First-principles data

Calculations on GeAsSe [Pnna] (-1.5% biaxial strain in the (001) plane) with LDA yield a calculated E_g^dir of 1.687 eV.
Calculations on AsN [C2/m] with HSE06+D3(BJ) yield a calculated E_g^dir of 2.886 eV.
Calculations on Cd3HgS2Te2 [P3m1] ([0001] axis strained uniaxially by +2%) with HSEsol yield a calculated E_g^dir of 0.355 eV, an elastic strain energy of 1.749 meV/atom and a uniaxial stress σ (positive in tension) of 1.317 GPa.
With r2SCAN, we obtain for K2GeBr4 [C2/m] ((001) plane strained biaxially by +1%, remaining dimensions unchanged) a calculated E_g^dir of 2.820 eV.
With PBEsol, we obtain for HfSn2O6 [P-31m] (+2.4% uniaxial strain along [0001], other dimensions held) a calculated E_g^dir of 2.787 eV.
Calculations on NaLiV2S4 [P-3m1] with HSE12 yield a calculated E_g^dir of 0.976 eV.
Calculations on MgZn3S4 [Amm2] with r2SCAN-L yield a calculated E_g^dir of 2.582 eV. Experimentally, Zn0.75Mg0.25S (alloy, P63mc) has a band gap of 3.95 eV (film, 300 K, optical transmission).
With LDA, we obtain for PdCdF6 [R-3] a calculated E_g^dir of 1.890 eV.